First-principles data

MACE-MPA-0 (machine-learned potential) gives tetragonal Ti2PdZn in #123 ((001)-plane biaxial strain: +1%) (remark: without LO-TO splitting) a highest optical phonon frequency at Γ of 207 cm^-1.
RPBE gives 4H-Ge in #194 ((0001)-plane biaxial strain: +2.4%) an average in-plane normal stress (+ tensile, − compressive) of 2.917 GPa.
PET-OMat-S (machine-learned potential) predicts that FeNi5 in P-3m1 (+1.2% uniaxial strain along [0001]) has an E_strain of 1.542 meV per atom and a uniaxial stress σ (positive in tension) of 3.733 GPa.
r2SCAN meta-GGA predicts that K2NiF4-type Sr2MoO4 (at a pressure of 12 GPa) has an average DOS within approximately ±0.2 eV of the Fermi level of 0.296 states/eV per atom.
WC gives EuGe2-type CaSi2 ((11-20)-plane biaxial strain: -0.75%) a theoretical band gap of 0.00 eV. Measurements on unstrained CaSi2 (6-layer polytype, R-3m) find a band gap of 0 eV (metallic, no gap).
DFT (PBEsol) gives cubic K2InBiI6 in #225 (at a pressure of 3 GPa) a volume of 40.8 Å3/atom.
DFT (PBEsol) predicts that orthorhombic KAlRu2O6 in #44 ((001)-plane biaxial strain: +0.5%) has a volume of 10.7 Å3/atom.
WC predicts that rock-salt TaC in #225 has an elastic modulus C44 of 179.6 GPa, a ν_H of 0.231, a polycrystalline longitudinal sound velocity of 6.625 km s⁻¹, a transverse acoustic velocity v_T in polycrystalline form of 3.919 km s⁻¹ and a Debye temperature derived from elastic moduli of 581.0 K. Experimentally, it has a C44 of 153 GPa (B1, single crystal, ultrasonics), a Poisson's ratio of 0.24 (experiment of Brown et al. 1966) and a Debye temperature of 572 K (NaCl type, from elastic constants).